Calculated properties

formula; symmetry; system; theory; cell length a [Å]; c [Å]; crystal density [g/cm³]; mean nearest-neighbor separation [Å]; shortest bond length from N to its first coordination sphere [Å]; first-shell N bond distance (max.) [Å]; observed
WC-type NbN; P-6m2; at 2.5 GPa; r2SCAN; 2.945; 2.870; 8.235; 2.225; 2.225; 2.225; "NbN (P-6m2) at ambient pressure: a = 2.94, c = 2.79 Å (diffraction); NbN (phase not stated) at ambient pressure: density = 8470 kg/m³, or 8.47 g/cm³"